r2SCAN gives ordered W0.5Mo0.5C [Pmm2] an enthalpy of formation of -0.17 eV per atom. In experiments on Nb3Al (Pm-3n), the formation enthalpy is -77 kJ/mol, or -0.2 eV/atom (powder, 298 K, Knudsen effusion vapour pressure). r2SCAN predicts that Nb3Al [P63/mmc] has an enthalpy of formation of -0.09 eV per atom. r2SCAN predicts that BaVN2 [Cmce] has an enthalpy of formation of -1.29 eV per atom. r2SCAN predicts that Co3Ir [Pm-3m] has an enthalpy of formation of 0.02 eV per atom. r2SCAN predicts that Sc4SeS2 [R-3m] has an enthalpy of formation of -1.73 eV per atom. r2SCAN predicts that ZrNF [P2_1/c] has an enthalpy of formation of -2.85 eV per atom. r2SCAN+rVV10 gives Nb2NiSe5 [Cmcm] an enthalpy of formation of -0.85 eV per atom. r2SCAN predicts that HfPtZn [Pnma] has an enthalpy of formation of -0.84 eV per atom. r2SCAN gives Pd8Se [I4/mmm] an enthalpy of formation of -0.02 eV per atom. r2SCAN gives A15 Ti3Ir [Pm-3n] an enthalpy of formation of -0.62 eV per atom. r2SCAN predicts that Mn2GaC MAX phase [P6_3/mmc] has an enthalpy of formation of -0.17 eV per atom. r2SCAN gives Ba16Zr3Ti12RuO48 [P1] an enthalpy of formation of -3.36 eV per atom.